Computed values

According to vdW-DF-cx, Mg$_2$SnGeO$_6$ in R3 has a hole effective mass (harmonic mean over directions) of 1.964 m0.

At the DFT (PBE) level, AuBr in I4$_1$/amd (6 GPa) shows a hole effective mass (harmonic mean over directions) of 0.245 m0.

According to rev-vdW-DF2, Mo$_4$S$_5$SeTe$_2$ in Cm (remark: doubtful) has a hole effective mass (harmonic mean over directions) of 1.378 m0.

According to DFT (PBEsol), 6H-SiC in P63mc has a hole effective mass (harmonic mean over directions) of 0.624 m0. Measurements on it find a hole mass of 1 m_e (6H).

At the r2SCAN meta-GGA level, PbGeSi$_4$N$_8$ in Pm shows a hole effective mass (harmonic mean over directions) of 1.448 m0.

According to DFT (PBE), Mg2TiGeO6 in R3 (at 20 GPa) has a hole effective mass (harmonic mean over directions) of 1.516 m0.

According to DFT (PBE), wurtzite ZnS ([1-100] axis strained uniaxially by +3%) has a hole effective mass (harmonic mean over directions) of 0.452 m0, an E$_{strained}$ − E$_{unstrained}$ of 4.646 meV per atom and an applied uniaxial stress (σ > 0 for tension) of 2.631 GPa. When unstrained ZnS (P63mc) is measured, the hole mass is 1.4 m_e (along c, top).

At the DFT (PBE) level, CsAg3O2 in P-3m1 shows a hole effective mass (harmonic mean over directions) of 0.768 m0.

According to r2SCAN meta-GGA, ordered Hf$_{0.5}$Ti$_{0.5}$O$_2$ in P-42$_1$m ([100] axis strained uniaxially by -0.5%) has a hole effective mass (harmonic mean over directions) of 2.329 m0.

According to DFT (PBEsol), GeO$_2$ in P6$_2$22 (using the TiO$_2$ cell parameters) (remark: doubtful) has a hole effective mass (harmonic mean over directions) of 4.404 m0.

According to GFN1-xTB (tight binding), ordered W$_{0.75}$Mo$_{0.25}$Se$_2$ in Pmm2 ([010] axis strained uniaxially by +1.2%) has a hole effective mass (harmonic mean over directions) of 0.922 m0, an E$_{strained}$ − E$_{unstrained}$ of 0.616 meV per atom and an applied uniaxial stress (σ > 0 for tension) of 0.841 GPa.

According to DFT (PBEsol), W2MoO9 in Cmmm (-2.4% uniaxial strain along [010]) (remark: doubtful: the gap is so narrow that the bands may be inverted) has a hole effective mass (harmonic mean over directions) of 1.859 m0.

At the DFT (PBEsol) level, Ge$_2$ZrHfO$_6$ in Pmm2 (remark: doubtful) shows a hole effective mass (harmonic mean over directions) of 0.710 m0.

According to DFT (PBEsol), Si2GeO6 in C2 (remark: doubtful) has a hole effective mass (harmonic mean over directions) of 3.370 m0.

According to WC, AlIn2Ga3N6 in Cm (+1.5% uniaxial strain along [100]) has a hole effective mass (harmonic mean over directions) of 0.317 m0.

At the r2SCAN meta-GGA level, ordered CdS0.25Se0.25Te0.5 in P3m1 shows a hole effective mass (harmonic mean over directions) of 0.258 m0.

According to PBEsol+U, MgHgZnTe$_3$ in Imm2 has a hole effective mass (harmonic mean over directions) of 0.178 m0.

At the GFN1-xTB (tight binding) level, ordered Ge$_{0.5}$Si$_{2.5}$N$_4$ in R-3m (remark: doubtful) shows a hole effective mass (harmonic mean over directions) of 3.160 m0.

According to DFT-LDA, a two-dimensional (2D) nanosheet of ordered Hf$_{0.5}$Zr$_{0.5}$Se$_2$ (uniaxially strained by +3% along a shortest lattice vector) has a hole effective mass (harmonic mean over directions) of 0.152 m0.

At the revPBE level, TlO4Cl in F-43m (+1.5% biaxial strain in the (110) plane) (remark: doubtful) shows a hole effective mass (harmonic mean over directions) of 3.550 m0.

At the DFT (PBEsol) level, BaTeF$_6$ in Fdd2 (uniaxial [010] strain of +2%, laterally clamped) (remark: doubtful) shows a hole effective mass (harmonic mean over directions) of 4.825 m0.

According to revPBE, Sr$_2$HfSnO$_6$ in P4/mmm (5 GPa) (remark: doubtful) has a hole effective mass (harmonic mean over directions) of 1.311 m0.

At the WC level, Mg$_3$Be$_3$Zn$_2$S$_8$ in C2/m (4 GPa) shows a hole effective mass (harmonic mean over directions) of 0.589 m0.

At the DFT-LDA level, LiBiO$_3$ in R-3c (remark: doubtful) shows a hole effective mass (harmonic mean over directions) of 2.521 m0.